DFT results

Calculations on Ir3AgCu4 [Cm] (+0.5% biaxial strain in the (001) plane) with DFT-PBEsol yield a volume of 13.3 Å³ per atom.
Calculations on VCoSi [Pnma, #62] with SevenNet-l3i5 (machine-learned potential) yield a volume of 12.1 Å³ per atom. Experimentally, it has a volume of 12.23 Å³/atom (293 K, diffraction).
Calculations on Ir2Ta [Pnma, #62] with N12 yield a volume of 15.1 Å³ per atom.
Calculations on CdSr2O3 [C2/m] with DFT-PBEsol yield a volume of 15.3 Å³ per atom.
With DFT-r2SCAN, we obtain for stannite Cu2ZnGeSe4 [I-42m] (+1% biaxial strain in the (100) plane) a volume of 21.9 Å³ per atom. Measurements on unstrained Cu2ZnGeSe4 (I-42m) find a volume of 21.73 Å³/atom (diffraction).
Calculations on HfSn4Se10 [P-3m1] (+1% biaxial strain in the (0001) plane) with rev-vdW-DF2 yield a volume of 26.3 Å³ per atom.
With PET-OMat-S (machine-learned potential), we obtain for TiFe2Al [P4/mmm, #123] a volume of 12.4 Å³ per atom.
Calculations on FeCo2Ga [Fm-3m, #225] (6 GPa) with LAK yield a volume of 11.7 Å³ per atom. When FeCo2Ga (Fm-3m) at ambient pressure is measured, the volume is 11.80 Å³/atom (diffraction).
Calculations on Ti3NbCu3 [R3m] with DFT-PBEsol yield a volume of 14.7 Å³ per atom.
Calculations on Ti2SnSe6 [C2/m] with BEEF-vdW yield a volume of 26.8 Å³ per atom.
With GFN1-xTB (tight binding), we obtain for Al5As4Bi [I-4, #82] a volume of 24.4 Å³ per atom.
Calculations on Ga2Sb2Se3Te3 [Imm2, #44] with DFT-PBEsol yield a volume of 25.5 Å³ per atom.
Calculations on ZrSn2O6 [P-31m, #162] with r2SCAN-L yield a volume of 12.3 Å³ per atom.
With DFT-r2SCAN, we obtain for HfZrIr6B [F-43m] (+1.5% biaxial strain in the (001) plane) a volume of 14.8 Å³ per atom.
Calculations on HgMg2Zn2SeTe4 [Cm] (+2% biaxial strain in the (010) plane) with DFT-r2SCAN yield a volume of 31.3 Å³ per atom.
Calculations on C6H11I3N2O [P21/c] with DFT-PBEsol yield a volume of 14.1 Å³ per atom. As measured, it has a volume of 13.64 Å³/atom (150 K, diffraction).
Calculations on Zn3SnO [Pm-3m, #221] with DFT-PBEsol yield a volume of 15.5 Å³ per atom.
Calculations on SnAg2SbBi2 [Cm, #8] with PET-MAD-S 1.6 (machine-learned potential) (remark: doubtful: it relaxed to a cell whose proportions differ from the given one's by over 8%) yield a volume of 27.7 Å³ per atom.
Calculations on Mg2Zn2SiGeO8 [Cm] (at 16 GPa) with rigid-ion Morse (force field) yield a volume of 9.7 Å³ per atom.
With r2SCAN+SOC, we obtain for cabriite (Pd2CuSn) (4 GPa) a volume of 15.0 Å³ per atom.
With DFT-r2SCAN, we obtain for VFe3 [Pm-3n, #223] (remark: doubtful) a volume of 12.3 Å³ per atom.
Calculations on Be2Br3I [Cm, #8] with HSE06+D3 yield a volume of 31.2 Å³ per atom.
With DFT-r2SCAN, we obtain for V2Sn [I4/mmm, #139] (+3% (001) biaxial strain) a volume of 16.2 Å³ per atom.
With vdW-DF3-opt2, we obtain for BiH3 [Ama2, #40] a volume of 18.1 Å³ per atom.